DFT results

| formula | symmetry | case | method | remark | result | experiment |
|---|---|---|---|---|---|---|
| gaseous RhF(NH2)⁻ | - | triplet, anion of: amidofluororhodium | ωB97X-D3(BJ) | - | zero-point energy 0.662 eV; lowest harmonic wavenumber 41 cm-1; highest harmonic wavenumber 3608 cm-1 | - |
| gaseous PCl2(NHMe) | - | name: dichloro(methylamino)phosphine | B2GP-PLYP-D3(BJ)//ωB97X-D3(BJ) | not checked against measurements | vertical ionization energy 9.80 eV; adiabatic ionization energy 8.75 eV; adiabatic electron affinity (the anion is in loosely held pieces) 1.04 eV; anion vertical detachment energy (the anion is in loosely held pieces) 3.57 eV | - |
| gas-phase reaction SiMe3(NH2) → SiMe3 + NH2 | - | - | a collision-limit estimate on ωB97M-V//PBE0-D3(BJ) | not checked against measurements | log10 of an upper bound on the high-pressure rate constant in s⁻¹ (200 °C) -32.8; log10 of an upper bound on the high-pressure rate constant in s⁻¹ (300 °C) -24.0; log10 of an upper bound on the high-pressure rate constant in s⁻¹ (400 °C) -17.8 | - |
| asymmetric 48.2° grain boundary (5 -7 1)/(-1 -1 1) (Σ15) in CsCl-type IrAl | - | - | DFT (r2SCAN) | - | excess volume per area 0.49 Å; shortest Al-Al distance 2.65 Å; shortest Al-Ir distance 2.36 Å; shortest Ir-Ir distance 2.57 Å | - |
| β-ZrSi | Cmcm | c < a < b setting | DFT (PBEsol) | - | lattice constant a 3.732 Å; lattice constant b 9.880 Å; lattice constant c 3.742 Å | a = 3.752, b = 9.9, c = 3.749 Å (powder, Debye-Scherrer X-ray diffraction, on the paper's own axes) |
| dissociation of adsorbed NHNH into 2 adsorbed NH on Ru(10-15) | - | - | RPBE//rev-vdW-DF2 | - | activation barrier from the adsorbed reactant 0.66 eV; energy of the transition state relative to the gas-phase reactant -1.43 eV | - |
| HfF4(100) | - | reaction Hf* + 4 F* + PEt3(g) → Hf vacancy + HfF4(PEt3)(g) at a top Hf atom (originally bonded to 6 F), surface area of 1.52 nm² per cell | rev-vdW-DF2//r2SCAN+rVV10 | not checked against measurements | overall reaction energy per atom removed 1.78 eV | - |
| the reaction CH2C* → CHC* + H* on N-terminated ε-TaN(10-11) | - | - | r2SCAN+rVV10//rev-vdW-DF2 | not checked against measurements | reaction energy (each species adsorbed separately) -0.58 eV | - |
| decomposition of chemisorbed or physisorbed CH3CH(CH2)NC(CH3)NCH(CH3)CH3 to surface-bound CH3CH(CH)NC(CH3)NCH(CH3)CH3 and H on Al/Co-terminated CoAl(110) | - | - | rev-vdW-DF2 | the program warned about an electronic state | C-H distance in the transition state (breaking bond) 1.68 Å; magnitude of the transition state's imaginary frequency (rigid slab) 756 cm-1; net Bader charge on the adsorbate in the transition state -2.00 e; zero-point correction to the forward barrier -0.13 eV | - |
| gas-phase dissociative electron attachment e⁻ + Sn(NEtMe)3 → Sn(NEtMe)2 + NEtMe⁻ | - | - | PBE0-D3(BJ)//ωB97X-D3(BJ) | not checked against measurements | thermochemical threshold energy at 0 K 0.27 eV | - |
| monoclinic HfO2 | - | Co interstitial defect, charge +1, spin 1, about Ci symmetry, nucleus: O with 1 Co at 2.04 Å and 3 Hf at 2.11 to 2.15 Å, 2.04 Å from the atom with the most spin, mean of 2 alike | hybrid DFT (HSE06) | - | principal ¹⁷O hyperfine value (smallest in size) -13.3 MHz; principal ¹⁷O hyperfine value (middle in size) -13.3 MHz; principal ¹⁷O hyperfine value (largest in size) -23.5 MHz; core-polarization part of the isotropic ¹⁷O hyperfine coupling 1.66 MHz | - |
| short-circuited TiN(001)/wurtzite Al0.67Sc0.33N(0001)/TiN(001) capacitor | - | 8 cation layers thick, ordered alloy with zigzag minority-cation chains, rocksalt TiN strained to match the film, abrupt interfaces, single domain, layers numbered from the interface the polarization points away from | r2SCAN+rVV10 | not checked against measurements; the electrode is strained by up to 5.6% | out-of-plane polar cation-anion offset in cation plane 7 0.45 Å; out-of-plane polar cation-anion offset in cation plane 8 0.45 Å | - |